DFT results

* In5 Rh2 Zn1 (P4_2/m, No. 84): r²SCAN volume 21.4 Å³ per atom
* C14H16N2O8Zn (P-1, No. 2): r2SCAN+rVV10 volume 8.6 Å³ per atom; vs experiment: volume = 9.07 Å³/atom (223 K, diffraction)
* Bi2 Se6 Tl3 Y1 (C2/m, No. 12): r2SCAN+rVV10 volume 29.2 Å³ per atom
* Al2 Ir1 Pd1 (P4/mmm, No. 123): r²SCAN volume 13.8 Å³ per atom
* Li1 P1 Pd1 Se4 (I4/mcm, No. 140): r²SCAN volume 25.1 Å³ per atom
* H12 Li2 Mg5 (C2/m, No. 12): r²SCAN volume 9.1 Å³ per atom
* Nb1 Rh5 Y2 Zn2 (P4/mbm, No. 127): r²SCAN volume 16.7 Å³ per atom
* ordered SbTe0.5Se2.5 (Cmcm, No. 63): r2SCAN+rVV10 volume 31.7 Å³ per atom
* S1 Se2 Sr6 Te3 (C2/m, No. 12): r2SCAN+rVV10 volume 33.0 Å³ per atom
* C6 Ir1 K3 N6 (Pbcn, No. 60): r²SCAN volume 18.9 Å³ per atom; vs experiment: volume = 18.91 Å³/atom (296 K, diffraction)
* H5 Rb3 Zn1 (I4/mcm, No. 140): r²SCAN volume 19.8 Å³ per atom
* Cl3 N1 P2 Sr6 (C2/m, No. 12): r2SCAN+rVV10 volume 27.4 Å³ per atom